HfSSe (P3m1) (P = 1 GPa) was studied in HSE06+D3(BJ) (remark: without LO-TO splitting), where its ω<sub>max</sub>(Γ) equals 343 cm-1.

ZrIn<sub>2</sub>Zn (I4/mmm) was studied in HSE06 hybrid DFT (remark: without LO-TO splitting), where its ω<sub>max</sub>(Γ) equals 183 cm-1.

Within DFT (PBEsol), Cd3ZnSTe3 (R3m) (-3% biaxial strain in the (11-20) plane) (remark: without LO-TO splitting) is found to have an ω<sub>max</sub>(Γ) of 279 cm-1.

Within DFT (PBEsol), Sc<sub>3</sub>O<sub>4</sub>Br (P4/mmm) (remark: without LO-TO splitting) is found to have an ω<sub>max</sub>(Γ) of 604 cm-1.

Co3Si (P63/mmc) (+3% biaxial strain in the (10-10) plane, other dimensions held) was studied in r2SCAN meta-GGA (remark: without LO-TO splitting), where its ω<sub>max</sub>(Γ) equals 330 cm-1.

Ga4TeSeS2 (Cm) (-1% (100) biaxial strain) was studied in PET-OMAD-S+D3(BJ) (machine-learned potential) (remark: without LO-TO splitting), where its ω<sub>max</sub>(Γ) equals 344 cm-1.

Experimentally, ScVO4 (I41/a) has a highest zone-centre phonon of 826.1 cm⁻¹ (powder, Raman). Within r2SCAN meta-GGA, ScVO<sub>4</sub> (Cmcm) (remark: without LO-TO splitting) is found to have an ω<sub>max</sub>(Γ) of 954 cm-1.

Within MACE-MPA-0 (machine-learned potential), Ca<sub>2</sub>CoNiIn<sub>4</sub> (Amm2) (with the lattice vectors of Ca<sub>2</sub>NiAuIn<sub>4</sub>) (remark: without LO-TO splitting) is found to have an ω<sub>max</sub>(Γ) of 153 cm-1.